CsCl-type RuTi; r²SCAN; formation enthalpy: -0.85 eV/atom [measured: formation enthalpy = -154 kJ/mol, or -0.7981 eV/atom (calorimetry)]
NbTi$_{2}$HfN$_{4}$ (P2/m), pressure: 8 GPa; PBEsol; a-axis lattice constant: 5.251 Å; lattice parameter b: 3.029 Å; lattice constant c: 5.265 Å; mass density: 8.892 g/cm³; mean distance to the closest neighbouring atom: 2.125 Å; smallest first-neighbour distance of titanium: 2.104 Å
CrMoW$_{2}$N$_{4}$ (P$\bar{3}$m1), -0.75% [11$\bar{2}$0] uniaxial strain; LDA (remark: doubtful); cell volume per atom: 9.3 Å^3/atom
Sn$_{2}$BiNaO$_{6}$ (C2/m); MACE-MPA-0 (machine-learned potential); formation enthalpy: -1.57 eV/atom